{"formula": "CaTiO₃", "sg": "P4mm, #99", "xc": "MACE-MPA-0+D3(BJ) (machine-learned potential)", "remark": "doubtful: it relaxed to a cell whose proportions differ from the given one's by over 8%", "cell volume per atom [Å3/atom]": 11.8, "experiment": "CaTiO3 (Pnma): volume 11.17 Å³/atom (298 K, diffraction)"}
{"formula": "Bi₂AuCuS₄", "sg": "Pm, #6", "case": "ε_biax = +0.75% in the (001) plane", "xc": "PBEsol", "cell volume per atom [Å3/atom]": 22.5}
{"formula": "RuIrNiSi₆", "sg": "I4mm, #107", "case": "P = 4.5 GPa", "xc": "r2SCAN", "cell volume per atom [Å3/atom]": 14.0}
{"formula": "Y2CdP2Br2", "sg": "R3m", "case": "-1.5% biaxial strain in the (0001) plane", "xc": "PET-MAD-S 1.6 (machine-learned potential)", "cell volume per atom [Å3/atom]": 28.8}
{"formula": "Al₂In₂BiAs₂Sb", "sg": "Pmm2, #25", "case": "uniaxial [010] strain of -3%", "xc": "LDA", "cell volume per atom [Å3/atom]": 28.0}
{"formula": "Al2AsSb", "sg": "Cm", "case": "-1.6% biaxial strain in the (100) plane", "xc": "PBEsol", "cell volume per atom [Å3/atom]": 25.4}
{"formula": "ordered Ge₀.₆₂₅Si₀.₃₇₅", "sg": "Cm, #8", "case": "ε_biax = -1.5% in the (001) plane", "xc": "PBE", "cell volume per atom [Å3/atom]": 22.0}
{"formula": "ScInGa₂O₆", "sg": "P3̄m1, #164", "xc": "PBEsol", "cell volume per atom [Å3/atom]": 11.4}
{"formula": "ordered CdS₀.₈Se₀.₂", "sg": "R3m, #160", "xc": "vdW-DF-C09", "cell volume per atom [Å3/atom]": 25.7}
{"formula": "InAl3As4", "sg": "P-43m", "case": "+2.25% uniaxial strain along [001]", "xc": "PBE", "cell volume per atom [Å3/atom]": 25.1}
{"formula": "Cu2AgSn", "sg": "Fm-3m", "case": "+0.75% biaxial strain in the (001) plane", "xc": "PBEsol", "cell volume per atom [Å3/atom]": 15.3}
{"formula": "HfTi2Mo3N6", "sg": "P3m1", "case": "-1.6% biaxial strain in the (0001) plane", "xc": "PET-OMAD-S (machine-learned potential)", "cell volume per atom [Å3/atom]": 9.8}